First-principles data

At the HSE06 hybrid DFT level, O incorporated on the F sublattice (next to 1 Sc) in ScAg2CoF7 (space group Imma, no. 74) (substituted fraction x = 1/28) (remark: not the ground state) shows a theoretical maximum bandgap in the neighbourhood of the Fermi energy of 2.832 eV, a net spin magnetic moment per cell of 13 Bohr magnetons and a maximum spin magnetic moment on a single atom of 2.864 Bohr magnetons. According to r2SCAN meta-GGA, P incorporated on the Si sublattice (site 5 of 6) in Sn2Ge2Si3 (space group P1, no. 1) (substituted fraction x = 1/12) has a theoretical maximum bandgap in the neighbourhood of the Fermi energy of 0.243 eV and a theoretical gap between the highest occupied and lowest unoccupied levels of 0.000 eV. According to HISS, GeSi3 (space group Pm) has a theoretical maximum bandgap in the neighbourhood of the Fermi energy of 1.031 eV and a theoretical gap between the highest occupied and lowest unoccupied levels of 1.031 eV. At the r2SCAN meta-GGA level, CdZn5S6 (space group Cm, no. 8) shows a theoretical maximum bandgap in the neighbourhood of the Fermi energy of 2.419 eV and a theoretical gap between the highest occupied and lowest unoccupied levels of 2.419 eV. At the HSE06 hybrid DFT level, B24AuSi7 (space group P1, no. 1) (distant dopant pair) shows a theoretical maximum bandgap in the neighbourhood of the Fermi energy of 0.374 eV and a theoretical gap between the highest occupied and lowest unoccupied levels of 0.159 eV. According to SCAN+rVV10, Bi2Si3O9 (space group P6_3/m, no. 176) has a theoretical maximum bandgap in the neighbourhood of the Fermi energy of 4.028 eV and a theoretical gap between the highest occupied and lowest unoccupied levels of 4.028 eV. At the PBEsol+D3(BJ) level, Se substituting for O (site 2 of 2) in BiPO4 (space group Cmcm) (12.5% Se) shows a theoretical maximum bandgap in the neighbourhood of the Fermi energy of 2.539 eV and a theoretical gap between the highest occupied and lowest unoccupied levels of 2.539 eV. In experiments on undoped BiPO4 (P21/c), the band gap is 4.49 eV (powder, diffuse reflectance). According to HSE06 hybrid DFT, P substituting for Se (site 2 of 4) in Ge8S3Se4Te (space group Cm) (1 in 12) has a theoretical maximum bandgap in the neighbourhood of the Fermi energy of 0.246 eV and a theoretical gap between the highest occupied and lowest unoccupied levels of 0.000 eV. According to HSE06 hybrid DFT, neutral H at an interstitial site in elpasolite Cs2NaYCl6 (30-atom supercell) has a theoretical maximum bandgap in the neighbourhood of the Fermi energy of 4.463 eV, a theoretical gap between the highest occupied and lowest unoccupied levels of 4.463 eV, a net spin magnetic moment per cell of 1 Bohr magnetons and a maximum spin magnetic moment on a single atom of 0.822 Bohr magnetons. At the CAM-B3LYP level, a neutral H interstitial in BaBr2 (space group P31m) (27-atom cell) shows a theoretical maximum bandgap in the neighbourhood of the Fermi energy of 5.550 eV, a theoretical gap between the highest occupied and lowest unoccupied levels of 5.550 eV, a net spin magnetic moment per cell of 1 Bohr magnetons and a maximum spin magnetic moment on a single atom of 0.264 Bohr magnetons. At the TASK level, a neutral Ga-on-Al antisite (site 1 of 2) in Ga2Al2B3P7 (space group Cm) (42-atom cell) shows a theoretical maximum bandgap in the neighbourhood of the Fermi energy of 1.105 eV and a theoretical gap between the highest occupied and lowest unoccupied levels of 1.105 eV. According to DD-PBE0, Ba incorporated on the Cs sublattice in CsAlTe3 (space group P2_1/c, no. 14) (substituted fraction x = 1/8) has a theoretical maximum bandgap in the neighbourhood of the Fermi energy of 1.567 eV, a theoretical gap between the highest occupied and lowest unoccupied levels of 1.567 eV, a net spin magnetic moment per cell of 1 Bohr magnetons and a maximum spin magnetic moment on a single atom of 0.332 Bohr magnetons. According to HSE06 hybrid DFT, P incorporated on the Te sublattice (site 3 of 5) in Ga7Te10 (space group R32, no. 155) (substituted fraction x = 1/20) has a theoretical maximum bandgap in the neighbourhood of the Fermi energy of 1.398 eV and a theoretical gap between the highest occupied and lowest unoccupied levels of 0.000 eV. At the HSE06 hybrid DFT level, Al incorporated on the Zn sublattice (site 2 of 4) in CdHg3Zn4S8 (space group P3m1, no. 156) (substituted fraction x = 1/12) shows a theoretical maximum bandgap in the neighbourhood of the Fermi energy of 0.791 eV and a theoretical gap between the highest occupied and lowest unoccupied levels of 0.000 eV. At the HSE06 hybrid DFT level, Ca3V2O8 (space group C2/m) shows a theoretical maximum bandgap in the neighbourhood of the Fermi energy of 5.165 eV and a theoretical gap between the highest occupied and lowest unoccupied levels of 5.165 eV. In experiments on Ca3V2O8 (R3c), the optical gap is 3.5 eV (fundamental absorption boundary, optical absorption). According to GW (G0W0 from PBEsol), Cd incorporated on the Ca sublattice in rocksalt CaO (space group Fm-3m, no. 225) (substituted fraction x = 1/16) has a theoretical maximum bandgap in the neighbourhood of the Fermi energy of 5.350 eV and a theoretical gap between the highest occupied and lowest unoccupied levels of 5.350 eV. When undoped CaO (Fm-3m) is measured, the band gap is 7.0 eV.